compound, space group, system, observed, method, remark, result
delta′-Ti2N, -, "biaxially strained by -2.4% in the (001) plane, cell otherwise fixed", -, PET-MAD-S 1.6 (machine-learned potential), -, E(ε) − E(0) 22.79 meV/atom; mean in-plane stress σ∥ (positive = tensile) -12.85 GPa
tetragonal TiTaO4, I-4m2, -1.5% [100] uniaxial strain, -, PBE, -, cell volume per atom 12.7 A^3/atom
cubic Cs2FeCdC6N6, Fm-3m, -, -, HSE06, -, calculated band gap 5.65 eV
rhombohedral ScIn2AlO6, R3, -, -, SevenNet-l3i5 (machine-learned potential), -, formation energy -2.36 eV atom⁻¹
orthorhombic LiYAgP2, Pmmm, "ε = +2% along [010], all other strain components zero", -, optB88-vdW, -, D(E) averaged from about 0.2 eV below to about 0.2 eV above EF 0.362 states/eV per atom
tetragonal ScGaN2, P4/mmm, P = 6 GPa, -, PBEsol, without LO-TO splitting, highest-frequency Γ mode without LO–TO splitting 569 1/cm
tetragonal InLiO, P-42m, -, -, PBEsol, -, formation energy -0.96 eV atom⁻¹
tetragonal In2BAlN4, I-4, -, -, r2SCAN, doubtful, mh* (harmonic average over directions) 1.091 m0
In3GaO6, R3, +3.38% shear strain between [0001] and [11-20], -, PBE, -, E(ε) − E(0) 2.589 meV/atom; shear stress 1.954 GPa
rhombohedral CdMg4S4Te, R3m, "biaxially strained by +2% in the (0001) plane, cell otherwise fixed", -, PBE, -, mean nearest-neighbour (NN) spacing 2.538 Å; d_min(Te–first shell) 2.780 Å; maximum distance from Te to its first-shell neighbors 2.851 Å
YTaO4, P-4m2, at 4.5 GPa, -, PBE, doubtful, electron band mass 0.66 m0
2H delafossite AgInO2, -, -2% biaxial strain parallel to (0001), unstrained AgInO2 (R-3m): volume 14.63 Å³/atom (diffraction), PET-OMAD-S+D3(BJ) (machine-learned potential), -, cell volume per atom 13.9 A^3/atom